According to WC, AgSn2 [Fm-3m] (+1.6% biaxial strain in the (111) plane, other dimensions held) (remark: doubtful) has a density of states within about 0.2 eV of the Fermi level of 0.561 states/eV per atom and a mean Fermi velocity of 10.00 10⁵ m/s. At the LDA level, Cu₂CoIrS₄ [Pm] shows a formation energy of -0.38 eV/atom. At the r2SCAN+SOC level, Ti₃HfIn₂ [P4/mmm] shows a formation energy of -0.18 eV/atom. According to HSE, TlErTe₂ [R3̄m] (remark: not the ground state; doubtful: the run may have ended in a false, metastable or unconverged electronic or spin state) has a density of states within about 0.2 eV of the Fermi level of 1.024 states/eV per atom, a spin polarisation near the Fermi level of -80.68 % and a largest spin moment on one atom of 2.584 μB. At the r²SCAN level, Lu2BiSbO8 [C2] shows a hole mass (harmonic mean over directions) of 3.322 m_e, a highest zone-centre vibration of the computed cell of 704.7 cm⁻¹ and an energy of mixing from LuBiO4 and LuSbO4 in the C2/c structure of 7.355 meV/atom. At the BEEF-vdW level, NiPtAg₂O₄ [P2/m] (-1.5% uniaxial strain along [010]) (remark: without LO-TO splitting) shows a highest zone-center phonon of 598 cm-1. At the GGA-PBEsol level, Ga2GeTe [I-42d] shows a volume of 26.3 Å³/atom. According to PET-MAD-S 1.6 (machine-learned potential), RbLiTeF₆ [P312] has an elastic constant C11 of 27.87 GPa, an elastic constant C12 of 38.78 GPa, an elastic constant C13 of 18.02 GPa, an elastic constant C33 of 36.23 GPa and an elastic constant C44 of 13.74 GPa. According to rVV10, Sc₂OS₂ [Cmc2₁] has a formation energy of -2.56 eV/atom. At the rVV10 level, Re₉C₂N [P6̄2m] shows a density of states within about 0.4 eV of the Fermi level of 0.421 states/eV per atom. At the r²SCAN level, MoNi₃Zn₂ [P4/mmm] shows a volume of 12.0 Å³/atom. According to r²SCAN, Y2ScInN4 [Cmmm] (+2.4% biaxial strain in the (001) plane) has a lowest optical phonon at the zone centre (negative if imaginary) of -54.52 cm⁻¹. According to r²SCAN, Sr₂CuO₃ (distrontium cuprate) [Immm] (+1.2% biaxial strain in the (001) plane) has a longest distance from O to its first shell of neighbours of 1.988 Å and a strain normal to the (001) plane of -0.734 %. According to GGA-PBEsol, Al4PAs2Sb [P-42m] (-1.2% uniaxial strain along [110]) has an energy relative to the unstrained cell of 1.102 meV/atom and a uniaxial stress, positive in tension of -1.218 GPa. According to r²SCAN, CoSi₂ (cobalt disilicide) [I4/mcm] (at 3 GPa) has a volume of 11.6 Å³/atom. Experimentally, CoSi2 (Fm-3m) at ambient pressure has a volume of 12.87 Å³/atom (diffraction). According to MACE-MPA-0 (machine-learned potential), Ta₂NbWMo₂ [Cmmm] has a shear modulus (Hill average) of 81.78 GPa, a Young's modulus (Hill average) of 223.0 GPa, a Poisson's ratio (Hill average) of 0.364, a longitudinal speed of sound in a polycrystal of 5.309 km/s, a transverse speed of sound in a polycrystal of 2.458 km/s and an elastic Debye temperature of 320.7 K. According to rVV10, Zr₂NbTe₂ [I4/mmm] has a lowest optical phonon at the zone centre (negative if imaginary) of 54.62 cm⁻¹. At the HISS level, HfZrV10 [C2/m] shows a theoretical band gap of 0.00 eV. At the GGA-PBEsol level, CsK₃Au₂As₂ [Pm] shows a volume of 30.6 Å³/atom. At the GGA-PBEsol level, WNbSi₂ [P4mm] shows a density of states within about 0.2 eV of the Fermi level of 0.420 states/eV per atom, a mean Fermi velocity of 4.139 10⁵ m/s, a shear modulus (Hill average) of 125.8 GPa, a Young's modulus (Hill average) of 316.2 GPa, an elastic constant C11 of 325.1 GPa and an elastic constant C12 of 134.7 GPa. At the PET-OMat-S (machine-learned potential) level, rock-salt chromium monocarbide (-1.6% biaxial strain in the (110) plane) (remark: without LO-TO splitting) shows a highest zone-center phonon of 481 cm-1. At the rev-vdW-DF2 level, WRuAl₂ [Amm2] (on the lattice of WRuIr2) shows a theoretical band gap of 0.00 eV. At the GGA-PBEsol level, Sb₃AsNb₄O₁₆ [P1] shows an elastic Debye temperature of 319.8 K. According to GGA-PBEsol, delafossite silver aluminate [R3̄m] (+0.8% biaxial strain in the (0001) plane) has a volume of 11.1 Å³/atom. Measurements on unstrained AgAlO2 (P63/mmc) find a volume of 11.09 Å³/atom (diffraction).